First-principles data

At the r²SCAN level, SiSn (P-6m2) shows an atomic volume of 27 Å³/atom.

At the r2SCAN+rVV10 level, kesterite-type CZTSe (at 6 GPa) shows an atomic volume of 21 Å³/atom. Experiment gives Cu2ZnSnSe4 (I-42m) at ambient pressure a volume of 22.93 Å³/atom (diffraction).

According to PET-OMat-S (machine-learned potential), tetragonal ScSbSe (P4/nmm, tetragonal) has an atomic volume of 24 Å³/atom.

At the revTPSS level, cubic Rb2NaAlCl6 (Fm-3m, cubic) shows an atomic volume of 26 Å³/atom.

At the HSE06 level, rhombohedral Be5STe4 (R3m, rhombohedral) shows an atomic volume of 21 Å³/atom.

At the r²SCAN level, trigonal Mg2LaAs2 (P-3m1, trigonal) shows an atomic volume of 24 Å³/atom.

At the HSE06+D3 level, trigonal Hg3Ga3Te2SeI3 (P31m, trigonal) shows an atomic volume of 33 Å³/atom.

At the PET-MAD-S 1.6 (machine-learned potential) level, monoclinic Rb2NaInI2Cl2 (P2/m, monoclinic) shows an atomic volume of 38 Å³/atom.

According to HSE06, tetragonal LaPtSi3 (I4mm, tetragonal) has an atomic volume of 18 Å³/atom.

At the PBEsol level, tetragonal perovskite barium metaplumbate shows an atomic volume of 16 Å³/atom. In experiments on BaPbO3 (C2/m), the volume is 15.47 Å³/atom (diffraction).

At the SevenNet-l3i5 (machine-learned potential) level, trigonal MoCu2Au2 (P-3m1, trigonal) shows an atomic volume of 15 Å³/atom.

According to r2SCAN+rVV10, orthorhombic MoNAs (Cmc21, orthorhombic) has an atomic volume of 12 Å³/atom.

According to MACE-MPA-0 (machine-learned potential), trigonal CaAu2AgZn2 (P-3m1, trigonal) (-3% biaxial strain in the (0001) plane) has an atomic volume of 20 Å³/atom.

According to PBEsol, trigonal CoNiCuGa2 (P3m1, trigonal) has an atomic volume of 13 Å³/atom.

At the HSE06 level, triclinic Rb3LuBr5Cl (P1, triclinic) shows an atomic volume of 40 Å³/atom.

According to TPSS, CsBrI2 (R-3m) has an atomic volume of 51 Å³/atom.

According to PBEsol, orthorhombic Sc3SiTe2 (Immm, orthorhombic) has an atomic volume of 23 Å³/atom.

At the PBEsol level, orthorhombic Al2B3N5 (Imm2, orthorhombic) (+1% biaxial strain in the (001) plane) shows an atomic volume of 8 Å³/atom.

At the SevenNet-l3i5+D3(BJ) (machine-learned potential) level, paratellurite (tellurium dioxide) shows an atomic volume of 15 Å³/atom. Experiment gives it a volume of 14.70 Å³/atom (diffraction).

According to OFR2, tetragonal MgFeNi2C (P4/mmm, tetragonal) (remark: doubtful) has an atomic volume of 11 Å³/atom.

According to rev-vdW-DF2, Ca2SnTe3 (P-3m1) has an atomic volume of 33 Å³/atom.

At the r²SCAN level, trigonal GaGeSb (P-3m1, trigonal) shows an atomic volume of 27 Å³/atom.

According to r²SCAN, monoclinic Sr3Ca5N4Se (Cm, monoclinic) has an atomic volume of 24 Å³/atom.

At the r²SCAN level, orthorhombic AlNbO4 (aluminum niobate) (Cmmm, orthorhombic) (+1% biaxial strain in the (100) plane) shows an atomic volume of 10 Å³/atom.

According to r²SCAN, monoclinic Mg2La2Ag3AuGa2 (C2, monoclinic) has an atomic volume of 22 Å³/atom.

According to EAM (force field), TaWPd6 (Cmmm) has an atomic volume of 16 Å³/atom.

At the PET-OMat-S (machine-learned potential) level, monoclinic ZrTaSi2 (P21/m, monoclinic) shows an atomic volume of 16 Å³/atom.

According to r²SCAN, orthorhombic Sc3InN4 (Cmmm, orthorhombic) has an atomic volume of 12 Å³/atom.

At the PET-OMat-S+D3(BJ) (machine-learned potential) level, antiperovskite Ca3SnO shows an atomic volume of 22 Å³/atom. As measured, it has a volume of 22.59 Å³/atom (diffraction).

At the HSE06 level, trigonal Ag3CuAl2 (P3m1, trigonal) shows an atomic volume of 16 Å³/atom.

According to rMS-RPBEl, ferroelectric lithium niobate (R3c, rhombohedral) (at 6 GPa) has an atomic volume of 10 Å³/atom. In experiments on LiNbO3 (R3c) at ambient pressure, the volume is 10.62 Å³/atom (293 K, diffraction).

At the HSE06 level, monoclinic In3AlN2SbP (Cm, monoclinic) shows an atomic volume of 21 Å³/atom.